Nb5Pb3 (space group Cmmm, orthorhombic) was studied in PBEsol, where its calculated bandgap energy equals 0.0 eV. Within PBEsol, KAgTe (space group P63/mmc, hexagonal) is found to have a bulk modulus K of 27 GPa. Ta2NiAl3 (space group R-3m, rhombohedral) was studied in PET-OMat-S (machine-learned potential), where its Voigt–Reuss–Hill shear modulus equals 114.2 GPa, its isotropic Young's modulus in the Voigt–Reuss–Hill (VRH) scheme equals 279.2 GPa, its C11 equals 308.0 GPa, its C12 equals 72.61 GPa, its C13 equals 103.3 GPa and its C33 equals 338.0 GPa. chalcopyrite magnesium silicon nitride (space group I-42d, tetragonal) (ε_biax = +3% in the (001) plane) was studied in PBEsol on HSE06 bands+SOC, where its 300 K electron mobility averaged over x, y and z equals 202.1 cm² V⁻¹ s⁻¹, its average in-plane electron mobility at 300 K (strain plane) equals 204.8 cm² V⁻¹ s⁻¹ and its cross-plane electron mobility (normal to the strained plane, 300 K) equals 196.8 cm² V⁻¹ s⁻¹. Within AM05, ScPt2Cd (space group I-4m2) (on the lattice of ScPt2In) is found to have a DOS within ~0.2 eV of E_F of 0.381 states/eV per atom and an average band velocity magnitude at E_F of 5.475 10⁵ m/s. Ti4VC4 (space group I4/m, tetragonal) was studied in r2SCAN, where its calculated bandgap energy equals 0.0 eV. Within HSE06, Rh5Pb3 (space group Cmmm, orthorhombic) is found to have an E_form of -0.2 eV per atom. Sr2Fe2OSe2F2 (space group I4/mmm, tetragonal) was studied in rVV10, where its DOS within ~0.2 eV of E_F equals 0.458 states/eV per atom, its spin polarization around the Fermi energy equals -17.53 % and its max. atomic spin moment m_s equals 3.275 μ_B. V6IrAl (space group Pm-3, cubic) was studied in PBEsol+DMFT, where its largest persistent d-electron local moment in the paramagnet equals 0.193 μ_B, its maximum short-time (τ = 0) d-shell moment equals 1.882 μ_B and its QP mass enhancement equals 1.264. WSnO4 (space group Pnna, orthorhombic) (ε_biax = +1.5% in the (100) plane) was studied in PBEsol, where its strain energy equals 3.282 meV/atom and its mean in-plane normal stress in the tension-positive convention equals 2.492 GPa. Within r2SCAN, LiAgAl2S4 (space group I-4, tetragonal) is found to have an electron effective mass of 0.30 m0. Mg2Ga2S5 (space group P-3m1, trigonal) was studied in LDA, where its calculated minimum direct band gap equals 1.145 eV. Within PBEsol, Li2TlRhO4 (space group P2/m) is found to have a lowest zone-center optical phonon frequency (negative if imaginary) of -145.2 1/cm. Within PET-OMAD-S (machine-learned potential), In2Te (space group P-3m1) is found to have a lowest zone-center optical phonon frequency (negative if imaginary) of 73.71 1/cm. Within PBEsol, ZrRuAg2 (space group P4/mmm, tetragonal) is found to have a C33 of 228.8 GPa, a C44 of 85.32 GPa, a free-carrier plasma energy averaged over all directions of 2.535 eV, an intraband plasma frequency ω_p (E ∥ ab) of 2.422 eV, an intraband plasma frequency ω_p (E ∥ c) of 2.747 eV and a directionally averaged resistivity–mean free path product of 46.92 10⁻¹⁶ Ω m². HgSe (mercury selenide) (space group R3m, rhombohedral) was studied in rev-vdW-DF2, where its volume per atom equals 31 A^3/atom. In experiments on HgSe (F-43m), the volume is 28.07 Å³/atom (diffraction). Within rSCAN, CsCdP (space group P-6m2) is found to have an E_form of -0.4 eV per atom. Within r2SCAN, TaNbRu4Ir2 (space group I4/mmm, tetragonal) is found to have a theoretical density of 15.11 g/cc, a mean distance to the closest neighbouring atom of 2.742 Å, a lattice parameter along the a axis of 5.485 Å, a lattice constant c of 7.765 Å and a mean bond length between the Ir site and its 12 nearest neighbours of 2.743 Å. Within r2SCAN, HfZrMoIr (space group F-43m) is found to have a DOS within ~0.2 eV of E_F of 0.822 states/eV per atom, an average band velocity magnitude at E_F of 4.046 10⁵ m/s, a free-carrier plasma energy averaged over all directions of 5.380 eV and a directionally averaged resistivity–mean free path product of 8.649 10⁻¹⁶ Ω m². Within r2SCAN, BaPdAgCd (space group R3m, rhombohedral) is found to have a basal-plane resistivity due to electron-phonon scattering at 300 K of 13.84 μΩ cm, a phonon-limited electrical resistivity ρ_c at 300 K of 48.52 μΩ cm, an e-ph coupling constant of 0.349 and a conduction-electron mean free path at 300 K of 10.34 nm. Within HSE06, Cu2Sn (space group P-3m1) is found to have a calculated bandgap energy of 0.0 eV. Within HSE06, Ti4Si3C (space group Pm-3m, cubic) is found to have an aggregate shear-wave velocity V_S of 3.987 km s⁻¹ and a Debye temperature from elastic constants of 542.0 K. Within HSE06, Mg2Cd4ZnSe7 (space group R3m, rhombohedral) is found to have a calculated minimum direct band gap of 1.882 eV. Within r²SCAN+D3(BJ)-ATM, LuCuO2 (space group R-3m, rhombohedral) is found to have a lowest zone-center optical phonon frequency (negative if imaginary) of 113.0 1/cm, an average ε_∞ of 4.814, an isotropically averaged refractive index n(λ → ∞) of 2.194 and a Δn (n_e − n_o) of -0.179.